DFT results

crystal & space group & method & remark & volume per atom [A^3/atom] & measured \\
\hline
Al6PSb4As & Pm & PET-OMat-S (machine-learned potential) & - & 27.3 & - \\
PbSi2N4 & R3m & GFN1-xTB (tight binding) & - & 10.8 & - \\
Fe2O3 & R-3c & PBEsol & - & 8.4 & Fe2O3 (C2/c): volume 10.07 Å³/atom (293 K, diffraction) \\
TaNbAsP & Pc & r2SCAN & - & 16.7 & - \\
MgSn2ZnO4 & P4/mmm & MACE-MPA-0 (machine-learned potential) & - & 14.0 & - \\
K2NO8I & I-4m2 & LDA & - & 15.3 & - \\
BaSrTiNbO6 & Pmmm & r2SCAN & - & 12.9 & - \\
RhCuAl2 & P4/mmm & PET-OMat-S (machine-learned potential) & - & 13.4 & - \\
B4N3P & R-3m & LDA & - & 10.8 & - \\
YThP4 & Pmn21 & r2SCAN & - & 20.6 & - \\
GeBi2Te4 & R-3m & rev-vdW-DF2 & - & 32.5 & volume 29.61 Å³/atom (diffraction) \\
BiSb3Te6 & Cm & PBE+D3 & - & 33.5 & - \\
ordered Sn0.5Si0.5O2 & Pmn21 & MACE-MPA-0 (machine-learned potential) & - & 10.2 & - \\
TiSnSi2O8 & P3m1 & r2SCAN & - & 21.3 & - \\
SrTiO3 & R3m & r2SCAN & - & 12.0 & SrTiO3 (Pm-3m): volume 11.91 Å³/atom (diffraction) \\
scandia & Pbcn & SCAN & - & 11.3 & Sc2O3 (Ia-3): volume 11.92 Å³/atom (diffraction) \\
alpha-zinc dichloride & - & PBEsol & - & 25.4 & ZnCl2 (P21/c): volume 25.10 Å³/atom (diffraction) \\
Hf2NbCN2 & I4mm & PET-OMAD-S (machine-learned potential) & - & 11.4 & - \\
V2TaNbO8 & C222 & PBEsol & - & 12.0 & - \\
Ag2AlGaO4 & P2/m & SevenNet-l3i5 (machine-learned potential) & - & 12.0 & - \\
Ni3In2Bi2 & C2/m & MACE-MPA-0 (machine-learned potential) & - & 19.8 & - \\
PtTe2 & P-3m1 & PET-MAD-S 1.6 (machine-learned potential) & doubtful: it relaxed to a cell whose proportions differ from the given one's by over 8% & 26.5 & volume 24.43 Å³/atom (diffraction) \\
luzonite-type In0.25Ga0.75P & - & PET-MAD-S 1.6+D3(BJ) (machine-learned potential) & - & 21.2 & - \\
ordered In0.5Ga0.5S & R3m & PET-OMat-S+D3(BJ) (machine-learned potential) & - & 23.8 & - \\